{"compound": "C15 CaPd2", "space_group": "No. 227", "method": "DFT-PBEsol", "volume per atom [Å³ per atom]": 18.4}
{"compound": "ordered In0.75Al0.25N", "space_group": "No. 6", "system": "(100) biaxial strain, ε = -1.5%", "method": "PET-OMat-S (machine-learned potential)", "volume per atom [Å³ per atom]": 14.3}
{"compound": "vacancy-ordered double perovskite Cs2PtCl6", "method": "SCAN", "volume per atom [Å³ per atom]": 29.9, "experiment": "volume 29.41 Å³/atom (diffraction)"}
{"compound": "Sr2HfNbO6", "space_group": "No. 87", "method": "DFT-PBE", "volume per atom [Å³ per atom]": 13.6}
{"compound": "zinc-blende SiGe", "space_group": "F-43m", "system": "+1.2% biaxial strain in the (110) plane", "method": "GFN1-xTB (tight binding)", "volume per atom [Å³ per atom]": 23.5}
{"compound": "IrCo2", "space_group": "No. 71", "system": "(010) biaxial strain, ε = +3%", "method": "DFT-PBE", "volume per atom [Å³ per atom]": 12.4}
{"compound": "RuCo4Si10", "space_group": "I4/mmm", "method": "MACE-MPA-0 (machine-learned potential)", "volume per atom [Å³ per atom]": 13.4}
{"compound": "SnSiO4", "space_group": "I-4", "method": "MACE-MPA-0+D3(BJ) (machine-learned potential)", "volume per atom [Å³ per atom]": 17.8}